Computed values

Crystal  Space group  System  Method  Remark  Result  experimental value
IrSn2  Fm-3m  -  SevenNet-l3i5 (machine-learned potential)  without LO-TO splitting  top optical phonon 93 cm-1  -
NiBrI  R3m  -  PBE+D3(BJ)  -  lattice constant a 3.783 Å; lattice constant c 18.28 Å; density 5.839 g/cm³; mean distance to the nearest neighbour 2.610 Å; shortest distance from I to its first shell of neighbours 2.666 Å; longest distance from I to its first shell of neighbours 2.666 Å  -
scandium iron chloride (ScFeCl6)  -  sheet, +2% biaxial strain in its plane  rSCAN  -  net moment 0.62 μB/atom  -
LiCuHBr  R3m  -  PBE  -  density 3.662 g/cm³; mean distance to the nearest neighbour 1.952 Å; lattice constant a 3.767 Å; lattice constant c 16.76 Å; mean distance from the H site to its 4 nearest neighbours 2.024 Å  -
tetragonal SrTiO3  I4/mcm  -  AM05+U  doubtful  hole mass (harmonic mean over directions) 1.578 m_e  -
α-tellurium dioxide  P4_12_12  -  PBEsol  -  volume 14.4 Å³/atom  volume = 14.70 Å³/atom (diffraction)
wolframite-type ScTaO4  P2/c  -1.5% uniaxial strain along [001]  PBE  doubtful  mean electron mass 1.70 m_e  -
t-zirconium oxide  -  -  HSE06@PBE  -  theoretical band gap 6.06 eV  band gap = 5.8 eV (tetragonal)
barium tin titanium oxide (Ba2SnTiO6)  P4/mmm  +4.5% biaxial strain in the (001) plane, other dimensions held  PBE  without LO-TO splitting  top optical phonon 609 cm-1  -
NiAgCu2 intermetallic  R3m  +2% uniaxial strain along [0001]  PBE  -  volume 13.4 Å³/atom  -
RhCu2Al2 intermetallic  R3m  -  SevenNet-l3i5 (machine-learned potential)  -  elastic constant C44 48.19 GPa; Poisson's ratio (Hill average) 0.352; longitudinal speed of sound in a polycrystal 5.582 km/s; transverse speed of sound in a polycrystal 2.670 km/s; elastic Debye temperature 372.6 K  -
tin monotelluride  Cmcm  -1% uniaxial strain along [100]  rev-vdW-DF2  -  longest distance from Te to its first shell of neighbours 3.203 Å; mean transverse strain 0.374 %  -
L1₂-ordered Pt3Ag  -  -  r²SCAN  -  mean Fermi velocity 4.385 10⁵ m/s  -
CuPt-ordered GaP0.5As0.5  -  +0.75% biaxial strain in the (0001) plane  GFN1-xTB (tight binding)  -  volume 23.4 Å³/atom  -
molybdenum rhenium telluride (MoReTe4)  P-6m2  -  PBE+D3(BJ)  -  volume 24.2 Å³/atom  -
SRO  I4/mcm  -3% biaxial strain in the (001) plane  MACE-MPA-0 (machine-learned potential)  -  energy relative to the unstrained cell 13.18 meV/atom; mean in-plane stress, positive in tension -5.911 GPa  -
nickel tin nitride (NiSnN2)  P3m1  -  PET-OMat-S (machine-learned potential)  -  volume 13.1 Å³/atom  -
thallium lithium indium chloride (Tl2LiInCl6)  P4/mmm  -  PET-OMat-S (machine-learned potential)  -  bulk modulus 20 GPa  -
copper bismuth chloride (CuBiCl4)  C2/m  -  optB88-vdW  -  volume 24.6 Å³/atom  -
RhCo2 intermetallic  P-3m1  +1% biaxial strain in the (0001) plane  PBEsol  -  density of states within about 0.2 eV of the Fermi level 1.094 states/eV per atom; spin polarisation near the Fermi level -6.17 %; largest spin moment on one atom 1.711 μB; energy relative to the unstrained cell 3.940 meV/atom; mean in-plane stress, positive in tension 4.971 GPa  -
cadmium indium tin oxide (CdIn2SnO6)  P-6m2  -  PBEsol  -  volume 13.8 Å³/atom  -
cesium iron sulfide (CsFeS2)  Immm  -  PBE  -  theoretical smallest direct gap 0.997 eV  -
tantalum vanadium oxide (Ta3VO10)  Pm  -2% uniaxial strain along [100]  r²SCAN  -  volume 13.2 Å³/atom  -
lanthanum tantalate  P-4m2  -  GW (G0W0@PBE)  -  theoretical band gap 3.23 eV  -
In2B2P3As  Pmm2  -  PBEsol  -  volume 18.1 Å³/atom  -
SbVC2  -  sheet, +1.2% biaxial strain in its plane  HSE06  -  theoretical band gap 0.85 eV  -
ordered PbS0.5Se0.5  -  sheet  SCAN  doubtful  ionization energy 4.50 eV  -
RuNiAl2 intermetallic  P4/mmm  +3% biaxial strain in the (001) plane, other dimensions held  PET-OMat-S (machine-learned potential)  without LO-TO splitting  top optical phonon 376 cm-1  -
niobium phosphide  I4_1md  -  PBEsol  -  volume 15.6 Å³/atom  -
rhombohedral Al4C3  R-3m  +4.5% biaxial strain in the (0001) plane  PET-MAD-S 1.6+D3(BJ) (machine-learned potential)  without LO-TO splitting  top optical phonon 886 cm-1  unstrained Al4C3 (R-3m): highest zone-centre phonon = 864.4 cm⁻¹ (powder, Raman)
Sc3AlN4  P4/mmm  -  PBE  -  elastic constant C44 175.1 GPa; Poisson's ratio (Hill average) 0.193; longitudinal speed of sound in a polycrystal 9.948 km/s; transverse speed of sound in a polycrystal 6.138 km/s; elastic Debye temperature 909.2 K  -
indium gallium aluminum phosphide (In2GaAl3P6)  Cm  -  PBEsol  -  shortest distance from Ga to its first shell of neighbours 2.335 Å; longest distance from Ga to its first shell of neighbours 2.405 Å  -